Simulation summary

CuPt-ordered InGaAs2(11-20) surface, d_slab = 8.3 Å; GGA-PBEsol; avg. NN distance rNN 2.486 Å; height difference between the highest and lowest nuclei in the film 7.067 Å; smallest interatomic separation 2.432 Å
Mn3Ni3AsP2 (P-6, #174), Al_Ni, on 1 of 9 sublattice sites; GGA-PBE (remark: not the ground state); density of states N(E) averaged over approximately EF ± 0.4 eV 0.703 states/eV per atom; spin polarization near EF -32.11 %; highest spin magnetic moment among all atomic sites 2.495 μB
CoAgIr(100) surface (Imm2, #44), d_slab = 4.0 Å; GGA-PBE (remark: doubtful); spin polarization near EF -57.22 %
hexagonal diamond Sn (P63/mmc); LDA; density of states N(E) averaged over approximately EF ± 0.2 eV 0.048 states/eV per atom
chromium tetraboride (Immm, #71); LDA; unit cell dimension a 2.807 Å; cell length b 4.675 Å; unit cell dimension c 5.423 Å; crystal density 4.444 g/cm^3; avg. NN distance rNN 1.781 Å; smallest interatomic separation 1.709 Å; vs expt.: a = 2.866, b = 4.744, c = 5.477 Å (diffraction, on the paper's own axes); CrB4 (Pnnm): density 4.25 g/cm³ (theoretical density)
ThCr2B6 (Immm); r²SCAN; density of states N(E) averaged over approximately EF ± 0.4 eV 0.370 states/eV per atom
HfSSe (P3m1, #156), neutral v_S (site 1 of 4), supercell of 36 atoms; PBE+D3(BJ); average outward displacement of the defect's nearest neighbors 0.341 Å; largest host-atom relaxation distance 0.359 Å
CoNiSi4(100) surface (Pmmn, #59), d_slab = 3.8 Å; LDA; density of states N(E) averaged over approximately EF ± 0.2 eV 0.440 states/eV per atom